First-principles data

1. WSSe, two-dimensional crystal, +1% biaxial strain in its plane: DFT (PBEsol) (remark: without LO-TO splitting) highest Γ-point phonon frequency 415 1/cm
2. Sr₂TiNbO₆ (#87), +3% biaxial strain in the (001) plane: DFT (PBEsol) DOS near EF (about ±0.2 eV) 0.218 states/eV per atom, strain energy 21.51 meV atom⁻¹, average in-plane stress (σxx + σyy)/2 (tensile > 0) 9.328 GPa
3. SrHfRu₂Ge₂ (#31), -1% uniaxial strain along [010]: DFT (PBE) cell volume per atom 19.4 Å³/atom
4. MnFe₅ (#10), +1% biaxial strain in the (010) plane: DFT (PBEsol) cell volume per atom 10.9 Å³/atom
5. Bi₂TiCrO₈ (#82): PET-MAD-S 1.6 (machine-learned potential) wavenumber of the lowest-lying optical phonon at the Brillouin zone centre (negative if imaginary) 59.81 1/cm
6. Bi3CoO6 (P1): PBE+U maximum site-projected spin moment 2.670 μB
7. Zr3N2 (R3m): PET-OMat-S (machine-learned potential) formation energy -1.43 eV/atom
8. W2Mo2S3Te5 (Pm): GLLB-SC (remark: doubtful) direction-averaged hole mass mh (harmonic mean) 0.731 m_0
9. Ru₂IrNi (#156): DFT (PBE) cell volume per atom 13.4 Å³/atom
10. Cr2O3 (R-3c), -3% biaxial strain in the (0001) plane: rigid-ion Morse (force field) strain energy 23.48 meV atom⁻¹, average in-plane stress (σxx + σyy)/2 (tensile > 0) -13.13 GPa
11. ordered Ba₀.₅Sr₀.₅Au₅ (#191): DFT (PBEsol) theoretical bandgap 0.00 eV
12. antiperovskite Li₃OF: GW (G0W0@PBE) theoretical bandgap 7.81 eV
13. ordered ZnS₀.₅Se₀.₅ (#156): DFT (r2SCAN) cell volume per atom 21.1 Å³/atom
14. ScInAl₂O₆ (#164): DFT (r2SCAN) me* 0.47 m_0
15. ZrSi₂C₃ (#186): DFT (PBE) formation energy -0.06 eV/atom
16. cubic BaSnO₃, +0.5% uniaxial strain along [111]: CHGNet 0.3.0 (machine-learned potential) cell volume per atom 14.7 Å³/atom; vs expt.: unstrained BaSnO3 (Pm-3m): volume = 13.87 Å³/atom (diffraction)